CdZn2SeTe2 [Cm], -2.4% biaxial strain in the (010) plane | DFT (PBEsol) | calculated band gap Eg: 0.82 eV
ScGe2SbS5 [P3m1, trigonal] | revPBE | calculated band gap Eg: 0.78 eV
HfZrTaN3 [P-3m1, trigonal] | AM05 | calculated band gap Eg: 0.00 eV
rock-salt CsCl [Fm-3m, cubic] | GW (G₀W₀@PBE) | calculated band gap Eg: 7.42 eV; vs observed: CsCl (CsCl type, Pm-3m): band gap = 8.3 eV (mostly low-temperature values)
Y3AlO6 [R3, rhombohedral], under biaxial strain of +1.6% in the (0001) plane | DFT (PBEsol) | calculated band gap Eg: 4.28 eV
Fe3Co2Ni [Cmmm, orthorhombic], uniaxial strain ∥ [100]: +1.5% | DFT (PBEsol) | calculated band gap Eg: 0.00 eV
AgNbO3 [Fd-3m, cubic] | DFT (PBEsol) | calculated band gap Eg: 0.74 eV; vs observed: AgNbO3 (phase not stated): band gap = 2.86 eV
LaCo3B4O12 [R32, rhombohedral], under biaxial strain of +3% in the (0001) plane | DFT (PBEsol) | calculated band gap Eg: 0.52 eV
ordered Ta0.5Nb0.5Sb [Imm2, orthorhombic], under biaxial strain of -0.8% in the (100) plane | DFT (PBE) | calculated band gap Eg: 0.00 eV
Sc3TiN4 [Pm-3m, cubic], [111] axis strained by +3%, remaining dimensions unchanged | DFT (PBE) | calculated band gap Eg: 0.00 eV
ordered AlP0.5As0.25Sb0.25 [Pmm2, orthorhombic], uniaxial strain ∥ [100]: +1.5% | GW (G₀W₀@PBE) | calculated band gap Eg: 1.40 eV
Hf2Zr3O10 [C2/m], +4.5% shear strain between [001] and [010] | DFT (r2SCAN) | calculated band gap Eg: 3.99 eV
CsAuBr2Cl [Cm, monoclinic] | HSE06@PBE (remark: doubtful: the step to a band edge, which was taken from another method's bands, may not hold here) | calculated band gap Eg: 0.66 eV
HfVO4 [Pc, monoclinic] | SCAN | calculated band gap Eg: 0.53 eV
ZrGe2SiO8 [P3m1, trigonal] | AM05 | calculated band gap Eg: 2.82 eV
Cd2InVO6 [C2/m] | DFT (PBE) | calculated band gap Eg: 1.26 eV
BeSO4 [I-4], -2% uniaxial strain along [110] | DFT (PBEsol) | calculated band gap Eg: 7.01 eV
Al3AsSb2 [I-4m2, tetragonal] | DFT (LDA) | calculated band gap Eg: 0.85 eV
wurtzite InP, uniaxial strain ∥ [1-100]: +1.6% | GW (G₀W₀@PBEsol) | calculated band gap Eg: 1.12 eV; vs observed: InP (P63mc): band gap = 1.42 eV (nanostructure, 300 K, photoluminescence)
LiAuTe [Fddd, orthorhombic], uniaxial strain ∥ [010]: +3% | HSE06@PBE | calculated band gap Eg: 1.66 eV
TiSiO4 [Cc] | DFT (LDA) | calculated band gap Eg: 4.03 eV
In4S5Se [C2], at 2 GPa | HSE06@PBE (remark: doubtful: the step to a band edge, which was taken from another method's bands, may not hold here) | calculated band gap Eg: 1.01 eV
VWCN [R3m, rhombohedral], uniaxial strain ∥ [0001]: +1% | PW91 | calculated band gap Eg: 0.00 eV
PbLa2TiO6 [R-3, rhombohedral], at 3 GPa | DFT (PBE) | calculated band gap Eg: 2.09 eV
RbScO2 [P63/mmc], -4.5% biaxial strain in the (0001) plane, other dimensions held | DFT (r2SCAN) | calculated band gap Eg: 3.96 eV
α-NaS, under biaxial strain of -2% in the (0001) plane | HSE06@PBE | calculated band gap Eg: 1.83 eV
GeBiSbS4 [R3m, rhombohedral] | DFT (LDA) | calculated band gap Eg: 0.31 eV
Cd4Te3Se [P-43m], -3% biaxial strain in the (111) plane | HSE06@PBE | calculated band gap Eg: 1.34 eV
Al5GaAs4Sb2 [P1], -2% biaxial strain in the (100) plane | PBE0@PBE | calculated band gap Eg: 2.05 eV
ScTaO4 [I-4m2] | DFT (LDA) | calculated band gap Eg: 2.63 eV
MgCd3Zn3O7 [Cm, monoclinic], uniaxial strain ∥ [001]: -1.6% | DFT (PBE) | calculated band gap Eg: 0.35 eV
ordered Mg0.5Zn0.5Se [P63mc, hexagonal], under biaxial strain of +3.6% in the (0001) plane | PBE0@PBE | calculated band gap Eg: 3.06 eV